Computed values

[DFT (PBE)] rock-salt HfC (space group Fm-3m) (remark: without LO-TO splitting): highest-frequency Γ mode without LO–TO splitting = 426 1/cm
[MACE-MPA-0 (machine-learned potential)] AlZnPt (space group F4̄3m) (remark: without LO-TO splitting): highest-frequency Γ mode without LO–TO splitting = 234 1/cm
[DFT (PBE)] spinel Zr₃N₄ (remark: without LO-TO splitting): highest-frequency Γ mode without LO–TO splitting = 760 1/cm
[SevenNet-l3i5 (machine-learned potential)] PdNi6In5 (space group Imm2) (remark: without LO-TO splitting): highest-frequency Γ mode without LO–TO splitting = 252 1/cm
[SevenNet-l3i5 (machine-learned potential)] ordered Ga₀.₈Al₀.₂As₀.₆Sb₀.₄ (space group Cm) (remark: without LO-TO splitting): highest-frequency Γ mode without LO–TO splitting = 313 1/cm
[r²SCAN+rVV10] BN (space group P6̄m2), -2.4% biaxial strain in the (0001) plane, other dimensions held (remark: without LO-TO splitting): highest-frequency Γ mode without LO–TO splitting = 1505 1/cm; vs expt.: unstrained BN (hexagonal, P63/mmc): highest zone-centre phonon = 1370 cm⁻¹ (Lorentz oscillator parameters from literature infrared data)
[PET-OMat-S (machine-learned potential)] ordered Cd₀.₅Hg₀.₅Se (space group P3m1), -1.5% uniaxial strain along [1-100] (remark: without LO-TO splitting): highest-frequency Γ mode without LO–TO splitting = 169 1/cm
[PET-OMat-S (machine-learned potential)] TaBGe2 (space group R3m) (remark: without LO-TO splitting): highest-frequency Γ mode without LO–TO splitting = 488 1/cm
[SevenNet-0 (machine-learned potential)] SrGa2HfO6 (space group Imm2) (remark: without LO-TO splitting): highest-frequency Γ mode without LO–TO splitting = 685 1/cm
[DFT (PBE)] WNbSe₄ (space group Cmmm) (remark: without LO-TO splitting): highest-frequency Γ mode without LO–TO splitting = 265 1/cm
[DFT (PBEsol)] rock-salt LiCl (space group Fm-3m) (remark: doubtful; without LO-TO splitting): highest-frequency Γ mode without LO–TO splitting = 208 1/cm; vs expt.: LiCl (Fm-3m): highest zone-centre phonon = 201 cm⁻¹ (film, far-infrared transmission)
[MACE-MPA-0 (machine-learned potential)] GeZrO₄ (space group P4̄m2) (remark: without LO-TO splitting): highest-frequency Γ mode without LO–TO splitting = 670 1/cm; vs expt.: GeZrO4 (I41/a): highest zone-centre phonon = 802 cm⁻¹ (powder, Raman spectroscopy)
[DFT (PBEsol)] ordered GaAs₀.₅Sb₀.₅ (space group Pmn2₁) (remark: without LO-TO splitting): highest-frequency Γ mode without LO–TO splitting = 254 1/cm
[PET-MAD-S 1.6 (machine-learned potential)] PbInI₃ (space group Cmcm) (remark: without LO-TO splitting): highest-frequency Γ mode without LO–TO splitting = 104 1/cm
[DFT (PBE)] clausthalite (PbSe) (remark: without LO-TO splitting): highest-frequency Γ mode without LO–TO splitting = 27 1/cm; vs expt.: zone-centre TO phonon = 5.4 meV (far-infrared reflection)
[PET-OMat-S (machine-learned potential)] Cd₃Zr (space group Pm3̄m) (remark: without LO-TO splitting): highest-frequency Γ mode without LO–TO splitting = 157 1/cm
[EAM (force field)] Co₂AgNi (space group P4mm) (remark: without LO-TO splitting): highest-frequency Γ mode without LO–TO splitting = 278 1/cm
[PBEsol+D3] Ag₂SiF₆ (space group Fm3̄m) (remark: without LO-TO splitting): highest-frequency Γ mode without LO–TO splitting = 716 1/cm
[DFT (PBE)] zircon-type LuVO4 (space group I41/amd), +4.5% uniaxial strain along [001] (remark: without LO-TO splitting): highest-frequency Γ mode without LO–TO splitting = 873 1/cm; vs expt.: unstrained LuVO4 (I41/amd): highest zone-centre phonon = 899 cm⁻¹ (Raman)
[DFT (PBE)] ordered In₀.₅Ga₀.₅P₀.₅As₀.₅ (space group P4̄m2), -1.2% biaxial strain in the (110) plane (remark: without LO-TO splitting): highest-frequency Γ mode without LO–TO splitting = 333 1/cm
[MACE-MPA-0 (machine-learned potential)] ordered In₀.₅Al₀.₅Bi (space group R3̄m) (remark: without LO-TO splitting): highest-frequency Γ mode without LO–TO splitting = 174 1/cm
[DFT (PBEsol)] ordered AlP₀.₅As₀.₅ (space group R3m), +1% biaxial strain in the (0001) plane, other dimensions held (remark: without LO-TO splitting): highest-frequency Γ mode without LO–TO splitting = 409 1/cm
[PBE+D3] rock-salt SrTe (space group Fm3̄m) (remark: without LO-TO splitting): highest-frequency Γ mode without LO–TO splitting = 120 1/cm
[RPBE] tetragonal FeSi₂ (remark: without LO-TO splitting): highest-frequency Γ mode without LO–TO splitting = 539 1/cm
[SevenNet-0 (machine-learned potential)] CuZnO2 (space group P3m1) (remark: without LO-TO splitting): highest-frequency Γ mode without LO–TO splitting = 445 1/cm
[DFT (r2SCAN)] SnSi4C5 (space group P3m1), -3.6% biaxial strain in the (0001) plane (remark: without LO-TO splitting): highest-frequency Γ mode without LO–TO splitting = 977 1/cm
[DFT-LDA] Sc₂Se₃ (space group R3̄m) (remark: without LO-TO splitting): highest-frequency Γ mode without LO–TO splitting = 299 1/cm
[DFT (PBE)] SnPbSSe (space group P4/mmm) (remark: without LO-TO splitting): highest-frequency Γ mode without LO–TO splitting = 102 1/cm
[DFT (PBE)] IrSi (space group P213) (remark: without LO-TO splitting): highest-frequency Γ mode without LO–TO splitting = 342 1/cm
[MACE-MPA-0 (machine-learned potential)] ordered PbTi₀.₅Zr₀.₅O₃ (space group P4/mmm) (remark: without LO-TO splitting): highest-frequency Γ mode without LO–TO splitting = 716 1/cm
[MACE-MPA-0 (machine-learned potential)] SnRuBa₂O₆ (space group P4/mmm) (remark: without LO-TO splitting): highest-frequency Γ mode without LO–TO splitting = 615 1/cm
[DFT (PBEsol)] alpha-GeTe (remark: without LO-TO splitting): highest-frequency Γ mode without LO–TO splitting = 126 1/cm; vs expt.: highest zone-centre phonon = 122 cm⁻¹ (rhombohedral, A1 mode, Raman)